Calculated properties

| formula | symmetry | system | expt. | theory | remark | result |
|---|---|---|---|---|---|---|
| Fe3Co2Ni | P3m1 | - | - | DFT-PBEsol | not the ground state | largest single-site spin moment (m_max) 2.158 μB; transverse wave speed c_T in a polycrystalline solid 3.516 km s⁻¹; Debye temperature from elastic constants 531.5 K |
| Cs3ReO4 | Imm2 | As substitutional on O (5-fold site), doped with 25% arsenic | - | HSEsol | doubtful: differences from other cells or methods may come from unequal k-meshes, smearings or other settings | largest single-site spin moment (m_max) 0.416 μB |
| Na2Li2RuO4 | C2/m | - | - | optPBE-vdW | not the ground state | largest single-site spin moment (m_max) 1.409 μB |
| ScHfCuGa | F-43m | - | - | TM | doubtful: a missing or small moment may come from starting with too little spin, or none | largest single-site spin moment (m_max) 0.000 μB |
| CrI3 | P-31m | - | CrI3 (R-3): ordered moment 3 μB (for Cr, 4 K, neutron powder diffraction) | MS1 | - | largest single-site spin moment (m_max) 3.049 μB |
| PdRuF6 | R-3 | - | - | DFT (r2SCAN) | - | largest single-site spin moment (m_max) 1.400 μB |
| Cu2Ge3O8 | C2/m | (1 1 0)-oriented surface, 9.7 Å slab | - | DFT-PBEsol | not the ground state; doubtful: two programs disagree under PBEsol | largest single-site spin moment (m_max) 0.621 μB |
| Tl2MnCl6 | Fm-3m | - | - | vdW-DF-cx | - | largest single-site spin moment (m_max) 2.684 μB |
| MnWO4 | Cmcm | - | MnWO4 (wolframite, monoclinic P2/c): ordered moment 4.5 μB (for Mn, 9 K, neutron diffraction) | DFT-PBEsol | not the ground state | largest single-site spin moment (m_max) 4.156 μB |
| Ba4FeBi3O12 | Im-3m | - | - | hybrid DFT (HSE06) | - | largest single-site spin moment (m_max) 4.088 μB |
| PbMn2Br6 | C2/m | isolated sheet, 1-layer-thick film | - | DFT (LDA) | - | largest single-site spin moment (m_max) 4.736 μB |
| Cs2GeF2Cl4 | I4/mmm | Ga substitutional on Ge, on 1 of 4 sublattice sites | - | DD-PBE0 | - | largest single-site spin moment (m_max) 0.174 μB |
| tavorite LiNiSO4F | - | - | - | DFT-PBEsol | - | largest single-site spin moment (m_max) 1.611 μB |
| rhombohedral EuOF | - | - | - | hybrid DFT (HSE06) | - | largest single-site spin moment (m_max) 5.906 μB |
| CrRh3 | I4/mmm | (100) surface, 5.6 Å film | - | DFT-PBEsol | - | largest single-site spin moment (m_max) 2.841 μB |
| EuPdP | P63/mmc | (11-20) surface, 8.2 Å film | - | hybrid DFT (HSE06) | - | largest single-site spin moment (m_max) 6.885 μB |
| Mg2OsRuO8 | P2 | - | - | hybrid DFT (HSE06) | doubtful | largest single-site spin moment (m_max) 1.888 μB |
| Ca2MnSe3 | Cmcm | - | - | AK13 | - | largest single-site spin moment (m_max) 4.378 μB |
| Fe4P2O11 | P-1 | - | - | TM | not the ground state | largest single-site spin moment (m_max) 4.064 μB |
| ZrTiSn | I4/mmm | (1 0 0)-oriented surface, 7.9 Å slab | - | GAM | doubtful | largest single-site spin moment (m_max) 0.952 μB |
| Rb3WO3F3 | R3 | N substitutional on O, on 1 of 9 sublattice sites | - | r²SCAN+rVV10 | doubtful: differences from other cells or methods may come from unequal k-meshes, smearings or other settings | largest single-site spin moment (m_max) 0.611 μB |
| CrAl | Pnma | - | - | DFT-PBEsol | doubtful | largest single-site spin moment (m_max) 0.413 μB |
| MnB2GeO6 | R-3 | - | - | TASK | - | largest single-site spin moment (m_max) 4.676 μB |
| ordered CaSe0.5Te0.5 | P4/mmm | As substitutional on Se, doped with 10% arsenic | - | DFT (r2SCAN) | doubtful: differences from other cells or methods may come from unequal k-meshes, smearings or other settings | largest single-site spin moment (m_max) 0.552 μB |